First-principles data

Task: estimate the r²SCAN+U result for LiNi2FeO4 (I-4m2).
Answer: mean atomic volume 9 Å³ per atom

Task: estimate the DD-RSH-CAM with spin-orbit coupling result for Zn2SeCl2 (I-4m2).
Answer: calculated band-gap energy 4.2 eV

Q: What does r2SCAN give for Ba5O4(O2) (I4mm)?
A: The crystallographic density Dx is 5.76 g/cm³, the energy above the lowest-energy combination of other phases is 16 meV atom⁻¹ and the cohesive energy per atom is 5.04 eV atom⁻¹.

Task: estimate the GW (G0W0 from r²SCAN) result for HgCdSiTe4 (I-4).
Answer: calculated band-gap energy 1.9 eV

Q: What does r2SCAN give for TlIr2O4 (P2/m)?
A: The C* is 7, the lightness index L* is 52, the a* value is -3, the b* color value (+ yellow, − blue) is -7, the smallest principal value of ħω_p is 0.49 eV and the solar absorption efficiency of a flat surface is 78 %.

Task: estimate the r2SCAN result for AgSnCl3 (R3c).
Answer: optical dielectric constant 4.13

Task: estimate the HSE06 result for Tl2ZnTe2 (Ibam).
Answer: calculated minimum direct band gap 1.39 eV

Q: What does r2SCAN give for KNaB2O4 (R32)?
A: The total magnetic moment per atom is 0.0 μ_B/atom.

Q: What does HSE06 give for TiSnO3 (R-3)?
A: The calculated band-gap energy is 2.5 eV.
When it is measured, the band gap is 1.82 eV (powder, diffuse reflectance).

Q: What does r2SCAN give for orthorhombic potassium tetrathioantimonate?
A: The mean atomic volume is 29 Å³ per atom.
Measurements on K3SbS4 (Cmc21) find a volume of 29.12 Å³/atom (diffraction).

Q: What does r2SCAN give for Ca3AuN (Pm-3m)?
A: The total magnetic moment per atom is 0.0 μ_B/atom.

Q: What does r²SCAN+rVV10 give for trirutile-type Al2TeO6?
A: The crystallographic density Dx is 5.36 g/cm³, the energy above the lowest-energy combination of other phases is -131 meV atom⁻¹ and the cohesive energy per atom is 5.46 eV atom⁻¹.

Task: estimate the r²SCAN+rVV10 with independent particles and HSE06's gap, at 589 nm result for SiClF2 (P-1).
Answer: Δn at 589 nm (for hν < direct Eg) 0.243 and sub-direct-gap refractive index n(589 nm) 1.71

Task: estimate the HSE06 result for P5S (Imm2).
Answer: calculated minimum direct band gap 2.21 eV

Q: What does PBE give for CaYRh4 (F-43m)?
A: The crystallographic density Dx is 8.34 g/cm³, the energy above the lowest-energy combination of other phases is -18 meV atom⁻¹, the cohesive energy per atom is 5.42 eV atom⁻¹ and the total density of states (TDOS) at EF is 0.75 per eV per atom.

Q: What does r2SCAN give for Ba3Bi2ThO9 (Cc) (no spin)?
A: The crystallographic density Dx is 7.75 g/cm³ and the cohesive energy per atom is 5.35 eV atom⁻¹.